Calculated properties

Cd3SnTe4 (P4/mmm)
functional: DFT (PBEsol)
length of lattice vector a: 4.304 Å
c: 12.06 Å
density ρ: 7.182 g/cc
⟨d_NN⟩: 2.991 Å

LiAg2Si (Fm-3m)
functional: DFT (PBEsol)
mean density of states in a window of roughly ±0.2 eV centred on E_F: 0.237 states/eV per atom
Fermi velocity averaged over the Fermi surface: 11.14 10⁵ m/s
arithmetic mean of the Voigt and Reuss shear moduli: 38.79 GPa
VRH Young's modulus: 102.3 GPa
stiffness matrix element C11: 116.4 GPa
stiffness matrix element C12: 82.74 GPa

CaAuSb (P63/mmc)
functional: DFT (PBEsol)
cell volume per atom: 24.8 Å^3/atom
measured: volume 23.85 Å³/atom (diffraction)

In (I4/mmm), +3% uniaxial strain along [100], other dimensions held
functional: AM05
mean density of states in a window of roughly ±0.2 eV centred on E_F: 0.450 states/eV per atom
Fermi velocity averaged over the Fermi surface: 14.91 10⁵ m/s
Drude plasma energy ħω_p averaged over directions: 10.53 eV
direction-averaged ρλ: 7.116 10⁻¹⁶ Ω m²
axial stress under uniaxial loading (tensile positive): 1.085 GPa
measured: unstrained In (I4/mmm): plasma energy 10.9 eV (unrestricted Drude plus two-Lorentz fit)

SrAl2Ge2 (P-3m1), using the SrAl2Si2 cell parameters
functional: DFT (PBEsol)
mean density of states in a window of roughly ±0.2 eV centred on E_F: 0.120 states/eV per atom
Drude plasma energy ħω_p averaged over directions: 1.750 eV
intraband plasma frequency ω_p (E ∥ c): 1.110 eV
direction-averaged ρλ: 79.53 10⁻¹⁶ Ω m²
ρ_0λ within the basal plane: 63.35 10⁻¹⁶ Ω m²
out-of-plane (c-axis) ρλ product: 162.6 10⁻¹⁶ Ω m²

ordered ZnS0.5Se0.5 (P-4m2)
functional: SCAN
cell volume per atom: 20.9 Å^3/atom

B1 MgSe, applied [110]–[001] shear of +5.4%
functional: DFT (LDA)
strain energy E_s: 8.167 meV atom⁻¹
τ: 2.473 GPa

layered α-LiAlO2
functional: DFT (PBEsol)
arithmetic mean of the Voigt and Reuss shear moduli: 107.9 GPa
VRH Young's modulus: 260.5 GPa
stiffness matrix element C11: 413.2 GPa
stiffness matrix element C12: 88.68 GPa
stiffness matrix element C13: 31.10 GPa

zinc-blende BeS (F-43m)
functional: PET-OMAD-S (machine-learned potential)
isotropic aggregate V_P: 8.552 km s⁻¹
isotropic aggregate V_S: 5.098 km s⁻¹
elastic-constant Debye temperature T_D: 694.4 K

Nb2C (P-3m1), under 3 GPa
functional: PBE+rVV10L
computed band gap: 0.00 eV
measured: NbC0.5 (alloy, orthorhombic) at ambient pressure: band gap 0 eV (a metal, no gap)

WSi3C4 (P3m1)
functional: DFT (LDA)
cell volume per atom: 10.7 Å^3/atom

Ca4SeS3 (Pm-3m)
functional: DFT (PBE)
electron band mass: 0.41 m_e

MgZnO2 (R-3m), -0.75% biaxial strain in the (11-20) plane
functional: rigid-ion Morse (force field)
cell volume per atom: 9.2 Å^3/atom

rock-salt NbC (Fm-3m)
functional: DFT (PBEsol)
mean density of states in a window of roughly ±0.2 eV centred on E_F: 0.360 states/eV per atom
Fermi velocity averaged over the Fermi surface: 8.202 10⁵ m/s
arithmetic mean of the Voigt and Reuss shear moduli: 222.4 GPa
VRH Young's modulus: 542.2 GPa
stiffness matrix element C11: 721.8 GPa
stiffness matrix element C12: 121.9 GPa
measured: shear modulus 167 GPa (average shear modulus), Young's modulus 580 GPa, C11 620 GPa (rock salt, single crystal), C12 200 GPa (rock salt, single crystal)

AlB2P2As (I-4m2)
functional: r2SCAN+D4
remark: doubtful
electron band mass: 0.39 m_e

AgAl (P6_3/mmc)
functional: EAM (force field)
remark: doubtful: it relaxed to a cell whose proportions differ from the given one's by over 8%
bulk elastic modulus: 106 GPa